ZnPdCuSn (I4̄m2) / DFT (LDA) / formation enthalpy -0.24 eV/atom
CdMgTe₂ (Pmm2) / DFT-PBEsol / formation enthalpy -0.60 eV/atom
Li₂GaAlO₄ (I4̄) / mBEEF / formation enthalpy -2.65 eV/atom
CrIr₅ (Cmmm) / MACE-MPA-0 (machine-learned potential) / formation enthalpy -0.13 eV/atom
Mn₄Rh₄BiSb₃ (P4̄3m) / hybrid DFT (HSE06) / formation enthalpy -0.52 eV/atom
MnN (P-62m) / DFT-PBEsol / formation enthalpy -0.21 eV/atom
NaLi2Bi (R3m) / DFT-PBEsol / formation enthalpy -0.43 eV/atom
gallium nitride (P6₃/mmc) / r2SCAN+D3(BJ) (remark: doubtful: it includes the strain energy of another functional's geometry) / formation enthalpy -0.13 eV/atom; vs experimental value: GaN (P63mc): formation enthalpy = -160 kJ/mol (298 K, thermochemical tables)
Sc₂InGaN₄ (Cmmm) / DFT-PBEsol / formation enthalpy -0.95 eV/atom
barium pernitride (C2/c) / DFT-PBEsol / formation enthalpy -0.67 eV/atom; vs experimental value: formation enthalpy = -41 kcal/mol (298 K)
SrAgZn₂In (Imm2) / DFT (r2SCAN) / formation enthalpy -0.27 eV/atom
BaPdSi₂ (R3̄m) / DFT (LDA) / formation enthalpy -0.67 eV/atom
Cd₄GeS₅ (I4/mmm) / r2SCAN+SOC / formation enthalpy -0.62 eV/atom
SrCaAg₂ (P4/mmm) / hybrid DFT (HSE06) (remark: doubtful: it includes the strain energy of another functional's geometry) / formation enthalpy -0.23 eV/atom
YInGaAlP4 (Pm) / optPBE-vdW / formation enthalpy -0.57 eV/atom
MgYAuGa (F4̄3m) / DFT (r2SCAN) / formation enthalpy -0.68 eV/atom
Cd₂ZnSeSTe (C2) / DFT-PBEsol / formation enthalpy -0.53 eV/atom
Ca₂AlF₈ (C2/m) / DFT (LDA) (remark: doubtful: it includes the strain energy of another functional's geometry) / formation enthalpy -3.66 eV/atom
MoRh₆Sn (P4/mmm) / DFT (LDA) / formation enthalpy -0.30 eV/atom
Li2HgPbO4 (I-42m) / DFT (r2SCAN) (remark: doubtful: it relaxed to a cell whose proportions differ from the given one's by over 8%) / formation enthalpy -1.26 eV/atom
Ru₂Ni₃Ag (P4/mmm) / MACE-MPA-0 (machine-learned potential) / formation enthalpy 0.19 eV/atom
BaSrTiTe₄ (P2₁/m) / AM05 (remark: doubtful: it includes the strain energy of another functional's geometry) / formation enthalpy -1.20 eV/atom
AuSn₂In (P4/mmm) / DFT-PBEsol / formation enthalpy 0.00 eV/atom
KCdP (P-6m2) / DFT-PBEsol / formation enthalpy -0.33 eV/atom